Formula, Space group, Case, Theory, Remark, Cell volume per atom [Å^3/atom], experiment
beta-InSe, P63/mmc, +1% biaxial strain in the (0001) plane, r2SCAN+D4, -, 30.3, -
Sr2MgAl3, Cm, -, GGA-PBEsol, -, 26.1, "Sr2MgAl3 (P63/mmc): volume = 29.69 Å³/atom (293 K, diffraction)"
Ni7 Sn1, No. 187, -, GGA-PBEsol, -, 11.5, -
Hg2 S1 Te1, No. 160, -, GGA-PBEsol, -, 29.9, -
MoPt7, P-6m2, -, SevenNet-l3i5 (machine-learned potential), -, 15.7, -
Pd7Al, I4/mmm, -1.6% biaxial strain in the (001) plane, r²SCAN, -, 14.6, -
Ba3 Fe2 Se9 Sr1, No. 156, -, r²SCAN, not the ground state, 29.6, -
MgV4Co5, P4/mmm, -, MACE-MPA-0 (machine-learned potential), -, 12.3, -
C₆H₁₆ClN, No. 159, at 2 GPa, CHGNet 0.3.0+D3(BJ) (machine-learned potential), -, 7.0, "C6H16ClN (P31c) at ambient pressure: volume = 8.60 Å³/atom (120 K, diffraction)"
stannite Cu2HgGeS4, I-42m, -1% biaxial strain in the (110) plane, r²SCAN, -, 19.7, unstrained Cu2HgGeS4 (I-42m): volume = 19.84 Å³/atom (diffraction)
HgInAsSe, R3m, -, r²SCAN, -, 29.1, -
Co6 Fe1 Pt7, No. 12, (001) plane strained biaxially by +2%, GGA-PBEsol, -, 13.3, -